First-principles data

tetragonal lead titanium oxide [P4mm, No. 99] / rev-vdW-DF2 / volume 12.8 Å³ per atom [experiment: volume 12.63 Å³/atom (diffraction)]
rhombohedral lead zinc selenide Pb6ZnSe7 [R-3m, No. 166] / MACE-MPA-0 (machine-learned potential) / volume 28.4 Å³ per atom
orthorhombic yttrium monoaluminate [Imma, No. 74] / HSE06@PBE / computed smallest direct gap 6.300 eV
rhombohedral intermetallic LaPdCu4 [R3m, No. 160], at a pressure of 3 GPa / PET-OMat-S (machine-learned potential) / volume 15.8 Å³ per atom
orthorhombic ordered Ge0.875Si0.125 [Cmm2, No. 35] / GFN1-xTB (tight binding) / volume 24.0 Å³ per atom
cubic nickel(IV) oxide [Fd-3m, No. 227] / PBE+D3(BJ) / density 4.854 g/cm³ / mean distance to the nearest neighbour 1.878 Å / lattice constant a 7.918 Å / shortest distance from Ni to another atom 1.878 Å
monoclinic carborundum [Cm, No. 8] / PET-OMAD-S (machine-learned potential) / volume 10.5 Å³ per atom [experiment: SiC (R3m): volume 10.35 Å³/atom (diffraction)]
triclinic ordered SnSiTe2.25S0.75 [P1, No. 1], with the lattice vectors of Sn4Ge4Te9S3 / rVV10 / mean distance to the nearest neighbour 2.497 Å
trigonal intermetallic Au5Ag6Sn3 [P3m1, No. 156] / GGA-PBEsol / formation energy 0.07 eV per atom
Ag2ZnC4N4S4 [C2/c], +1.5% uniaxial strain along [100] / GGA-PBEsol / mean electron effective mass 1.21 electron masses
AlNi [R-3m], +3% biaxial strain in the (0001) plane / GGA-PBE / volume 13.2 Å³ per atom [experiment: unstrained AlNi (Pm-3m): volume 11.96 Å³/atom (diffraction)]
rhombohedral indium gallium oxide InGaO3 [R32, No. 155] / DFT-LDA (remark: doubtful) / hole mass (harmonic mean over directions) 2.354 m_e
orthorhombic intermetallic MnFePtNi [Pmmm, No. 47] / GGA-PBEsol (remark: not the ground state) / lattice constant a 3.620 Å / lattice constant b 3.624 Å / lattice constant c 3.676 Å / density 12.55 g/cm³ / mean distance to the nearest neighbour 2.561 Å / shortest distance from Pt to its first shell of neighbours 2.561 Å
α-plumbous oxide / DFT-LDA (remark: without LO-TO splitting) / highest zone-center phonon frequency 422 cm⁻¹
LuIn3 [Pm-3m] / r²SCAN / Poisson's ratio (Hill average) 0.308 / longitudinal speed of sound in a polycrystal 3.290 km/s / transverse speed of sound in a polycrystal 1.732 km/s / elastic Debye temperature 200.6 K [experiment: Debye temperature 151 K (AuCu3 type, single crystal, Bloch-Grüneisen fit to resistivity)]
tin platinum sulfide SnPt3S8, nanosheet / GGA-PBEsol / electron affinity 4.84 eV